| crystal | space group | theory | result | experimental value |
|---|---|---|---|---|
| Cs2Pt3Se5 | R-3m, rhombohedral | HSEsol | calculated smallest valence-to-conduction band separation at the same k-point 2.09 eV; ρ_calc 6.84 g/cm^3; energy relative to competing phases 90 meV atom⁻¹ | - |
| Li2CrO4 | Pmn21 | HSE06 | calculated smallest valence-to-conduction band separation at the same k-point 4.52 eV | - |
| CsNaFe2O4 | Pma2 | r²SCAN | calculated smallest valence-to-conduction band separation at the same k-point 2.73 eV | - |
| Sr2HgF6 | P-3m1 | HSE06 | calculated smallest valence-to-conduction band separation at the same k-point 4.62 eV | - |
| PdBr2 | C2/m | HSE06 | calculated smallest valence-to-conduction band separation at the same k-point 2.09 eV | - |
| rhombohedral BiAlO3 | - | HSE06 | calculated smallest valence-to-conduction band separation at the same k-point 4.22 eV; calculated Eg^SOC 3.83 eV; ρ_calc 8.49 g/cm^3; energy relative to competing phases 70 meV atom⁻¹ | density 8.201 g/cm³ (perovskite, from unit-cell volume) |
| Lu2HfO4S | Amm2, orthorhombic | r²SCAN | calculated smallest valence-to-conduction band separation at the same k-point 3.94 eV | - |
| KNaEuTaO5 | P4/nmm | r²SCAN | calculated smallest valence-to-conduction band separation at the same k-point 0.89 eV | - |
| PbThO3 | P4/nmm, tetragonal | r2SCANh | calculated smallest valence-to-conduction band separation at the same k-point 3.52 eV; ρ_calc 9.39 g/cm^3; energy relative to competing phases 22 meV atom⁻¹ | - |
| Cs2SrBr4 | Pbam | r2SCAN+rVV10 | calculated smallest valence-to-conduction band separation at the same k-point 4.71 eV | - |
| aluminum oxyfluoride | Cmcm, orthorhombic | HSE06+D3 | calculated smallest valence-to-conduction band separation at the same k-point 7.61 eV; ρ_calc 3.26 g/cm^3; energy relative to competing phases 95 meV atom⁻¹ | - |
| strontium yttrium niobate | I4mm, tetragonal | HSE06 | calculated smallest valence-to-conduction band separation at the same k-point 4.49 eV | Sr2YNbO6 (P21/c): band gap 3.9 eV (powder, diffuse reflectance) |
| cesium dichloroiodide | Pnnm, orthorhombic | HSE06 | calculated smallest valence-to-conduction band separation at the same k-point 3.56 eV | - |
| CaBe2AsP | P2/m, monoclinic | HSE06 | calculated smallest valence-to-conduction band separation at the same k-point 1.27 eV | - |
| VNiGa | F-43m, cubic | HSE06 | calculated smallest valence-to-conduction band separation at the same k-point 0.52 eV | - |
| AgCuI2 | P-42m | HSE06 | calculated smallest valence-to-conduction band separation at the same k-point 2.59 eV | - |
| NaAlSe2 | I4/mcm, tetragonal | r²SCAN | calculated smallest valence-to-conduction band separation at the same k-point 3.28 eV | - |
| Mn4SbI5 | P-1, triclinic | r2SCAN+U | calculated smallest valence-to-conduction band separation at the same k-point 2.70 eV | - |
| EuCuTeF | P4/nmm | HSE06 | calculated smallest valence-to-conduction band separation at the same k-point 2.24 eV | - |
| Li2V3O5 | C2/m, monoclinic | r2SCAN+U | calculated smallest valence-to-conduction band separation at the same k-point 0.52 eV | - |
| cesium hydride | Cmme, orthorhombic | HSE06 | calculated smallest valence-to-conduction band separation at the same k-point 3.54 eV | CsH (Fm-3m): band gap 4.4 eV (at zero pressure) |
| LiPbOCl | C2/m, monoclinic | HSE06 | calculated smallest valence-to-conduction band separation at the same k-point 3.74 eV; ρ_calc 5.32 g/cm^3; energy relative to competing phases -2 meV atom⁻¹ | - |
| ThO2 | Pnma | HSE06 | calculated smallest valence-to-conduction band separation at the same k-point 5.10 eV; ρ_calc 10.76 g/cm^3; energy relative to competing phases 148 meV atom⁻¹ | ThO2 (Fm-3m): band gap 5.5 eV (approximate); ThO2 (face-centered cubic, Fm-3m): density 10 g/cm³ (298 K, x-ray) |
| Sr2FeSbO6 | Fm-3m | r2SCAN+rVV10 | calculated smallest valence-to-conduction band separation at the same k-point 1.49 eV | - |
| HSiBO3 | R3, rhombohedral | HSE06 | calculated smallest valence-to-conduction band separation at the same k-point 7.93 eV | - |
| Tl2PtF6 | P-3m1 | HSE06 | calculated smallest valence-to-conduction band separation at the same k-point 3.99 eV | - |
| elpasolite Rb2NaScF6 | - | HSE06 | calculated smallest valence-to-conduction band separation at the same k-point 9.38 eV | - |
| KVCl3 | P6_3/mmc, hexagonal | HSE06 | calculated smallest valence-to-conduction band separation at the same k-point 4.40 eV | - |
| Cs2Se | Pnma | HSE06 | calculated smallest valence-to-conduction band separation at the same k-point 2.89 eV | - |
| YBiTe3 | R3m, rhombohedral | HSE06 | calculated smallest valence-to-conduction band separation at the same k-point 1.41 eV | - |
| CsMnPO4 | R-3, rhombohedral | r2SCAN+U | calculated smallest valence-to-conduction band separation at the same k-point 4.15 eV | - |
| LiCaAs | Pnma | HSE06 | calculated smallest valence-to-conduction band separation at the same k-point 1.83 eV; ρ_calc 3.29 g/cm^3; energy relative to competing phases -81 meV atom⁻¹ | - |